First-principles data

| crystal | space group | system | method | result | measured |
|---|---|---|---|---|---|
| B2 GaCo | - | - | PBEsol | theoretical density 9.329 g/cc; mean NN distance 2.459 Å; unit cell dimension a 2.840 Å; mean bond length between the Co site and its 8 nearest neighbours 2.459 Å | a = 2.87 Å (CsCl (B2) type) |
| KTlO2 | R-3m | - | PBEsol | theoretical density 7.361 g/cc; mean NN distance 2.416 Å; unit cell dimension a 3.445 Å; cell length c 18.14 Å; mean bond length between the K site and its 6 nearest neighbours 2.700 Å | a = 3.427 Å (CsCl2I type) |
| zinc-blende GaSb | F-43m | -1% biaxial strain in the (110) plane | PBEsol | theoretical density 5.653 g/cc; mean NN distance 2.628 Å; shortest Ga nearest-neighbour distance 2.628 Å; longest Ga–neighbour distance in the first coordination sphere 2.640 Å; (110) out-of-plane strain 0.590 % | unstrained GaSb (F-43m): density = 5.6 g/cm³ |
| BGaAs2 | P-4m2 | - | PBEsol | theoretical density 5.363 g/cc; mean NN distance 2.210 Å; unit cell dimension a 3.650 Å; cell length c 5.354 Å; mean bond length between the B site and its 4 nearest neighbours 2.151 Å | - |
| CuInO2 (copper indium oxide) | I-42d | - | PBEsol | theoretical density 6.371 g/cc; mean NN distance 2.063 Å; unit cell dimension a 4.697 Å; cell length c 9.941 Å; mean bond length between the O site and its 4 nearest neighbours 2.074 Å | - |
| rock-salt NaCl | Fm-3m | +1.5% biaxial strain in the (001) plane | PBEsol | theoretical density 2.171 g/cc; mean NN distance 2.778 Å; shortest Cl nearest-neighbour distance 2.778 Å; longest Cl–neighbour distance in the first coordination sphere 2.836 Å; (001) out-of-plane strain -0.592 % | unstrained NaCl (rock salt, Fm-3m): density = 2.17 g/cm³ |
| face-centered cubic palladium | - | -1.2% uniaxial strain parallel to [001] | PBEsol | theoretical density 12.17 g/cc; mean NN distance 2.730 Å; shortest Pd nearest-neighbour distance 2.730 Å; longest Pd–neighbour distance in the first coordination sphere 2.754 Å; average transverse strain 0.525 % | unstrained Pd (Fm-3m): density = 12.02 g/cm³ (wrought metal) |
| B1 yttrium monosulphide | - | (001) biaxial strain, ε = +1.6% | PBEsol | theoretical density 4.800 g/cc; mean NN distance 2.721 Å; shortest S nearest-neighbour distance 2.721 Å; longest S–neighbour distance in the first coordination sphere 2.773 Å; (001) out-of-plane strain -0.302 % | unstrained YS (cubic, Fm-3m): density = 4.92 g/cm³ |
| TlCl (thallium monochloride) | Fm-3m | - | r²SCAN | theoretical density 5.994 g/cc; mean NN distance 3.215 Å; unit cell dimension a 6.429 Å; mean bond length between the Tl site and its 6 nearest neighbours 3.215 Å | density = 6.37 g/cm³ (NaCl structure); TlCl (Fm-3m): a = 6.3 Å (film) |
| Ru3SiO8 | Immm | - | PBEsol | theoretical density 6.542 g/cc; mean NN distance 1.851 Å; unit cell dimension a 5.867 Å; cell length b 6.271 Å; cell length c 6.338 Å; average distance between Si and its 6 nearest neighbours 1.801 Å | - |
| AlPb3 | Pm-3m | - | PBEsol | theoretical density 9.763 g/cc; mean NN distance 3.391 Å; unit cell dimension a 4.796 Å; average distance between Pb and its 12 nearest neighbours 3.391 Å; average distance between Al and its 12 nearest neighbours 3.391 Å | - |
| ZrHfC | R3m | - | PBEsol | theoretical density 9.545 g/cc; mean NN distance 2.260 Å; unit cell dimension a 3.277 Å; cell length c 15.81 Å; mean bond length between the Zr site and its 3 nearest neighbours 2.288 Å | - |
| defect chalcopyrite zinc selenogallate | I-4 | - | PBEsol | theoretical density 5.252 g/cc; mean NN distance 2.427 Å; unit cell dimension a 5.505 Å; cell length c 10.87 Å; mean bond length between the Se site and its 3 nearest neighbours 2.433 Å | density = 5.21 g/cm³ (defect chalcopyrite, structure type marked uncertain), a = 5.496, c = 10.99 Å (thiogallate) |
| Li3Sb (trilithium antimonide) | Fm-3m | (001) biaxial strain, ε = -1.6% | r²SCAN | theoretical density 3.448 g/cc; mean NN distance 2.815 Å; shortest Sb nearest-neighbour distance 2.815 Å; longest Sb–neighbour distance in the first coordination sphere 2.815 Å; (001) out-of-plane strain 1.784 % | unstrained Li3Sb (β, BiF3 type, Fm-3m): density = 3.34 g/cm³ (X-ray density) |
| LaCa3 | Pm-3m | - | PBEsol | theoretical density 2.732 g/cc; mean NN distance 3.819 Å; unit cell dimension a 5.401 Å; average distance between Ca and its 12 nearest neighbours 3.819 Å; average distance between La and its 12 nearest neighbours 3.819 Å | - |
| IrF3 (iridium(III) fluoride) | R-3c | - | PBEsol | theoretical density 8.539 g/cc; mean NN distance 2.011 Å; unit cell dimension a 4.939 Å; cell length c 13.77 Å; mean bond length between the Ir site and its 6 nearest neighbours 2.011 Å | a = 4.93, c = 13.83 Å (diffraction) |
| B2 ZnY | Pm-3m | (001) biaxial strain, ε = -2% | PBEsol | theoretical density 5.978 g/cc; mean NN distance 3.032 Å; shortest Y nearest-neighbour distance 3.032 Å; longest Y–neighbour distance in the first coordination sphere 3.032 Å | - |
| BN (boron nitride) | Fmm2 | - | rev-vdW-DF2 | theoretical density 2.286 g/cc; mean NN distance 1.450 Å; unit cell dimension a 2.514 Å; cell length b 6.596 Å; cell length c 4.348 Å; shortest interatomic distance involving B 1.450 Å | BN (phase not stated): density = 2.3 g/cm³ (ceramic, 298 K) |
| MgZn3F8 | Immm | - | PBEsol | theoretical density 4.492 g/cc; mean NN distance 2.007 Å; unit cell dimension a 6.238 Å; cell length b 6.637 Å; cell length c 6.650 Å; average distance between Mg and its 6 nearest neighbours 1.999 Å | - |
| SbGaNAs | Pmm2 | - | PBEsol | theoretical density 6.099 g/cc; mean NN distance 2.214 Å; unit cell dimension a 3.512 Å; cell length b 4.355 Å; cell length c 4.992 Å; mean bond length between the Sb site and its 2 nearest neighbours 2.287 Å | - |
| ZrSb | Fm-3m | - | PBEsol | theoretical density 7.328 g/cc; mean NN distance 2.890 Å; unit cell dimension a 5.779 Å; mean bond length between the Sb site and its 6 nearest neighbours 2.890 Å | - |
| HfCl2 | Fm-3m | - | r²SCAN | theoretical density 6.930 g/cc; mean NN distance 2.687 Å; unit cell dimension a 6.206 Å; mean bond length between the Cl site and its 6 nearest neighbours 2.826 Å | - |
| Zr2TaC2N | P-3m1 | - | PBEsol | theoretical density 9.431 g/cc; mean NN distance 2.265 Å; unit cell dimension a 3.221 Å; cell length c 7.867 Å; mean bond length between the Zr site and its 6 nearest neighbours 2.293 Å | - |
| MgTe | Fm-3m | - | PBEsol | theoretical density 4.898 g/cc; mean NN distance 2.953 Å; unit cell dimension a 5.906 Å; mean bond length between the Te site and its 6 nearest neighbours 2.953 Å | MgTe (phase not stated): density = 3.86 g/cm³ (hexagonal) |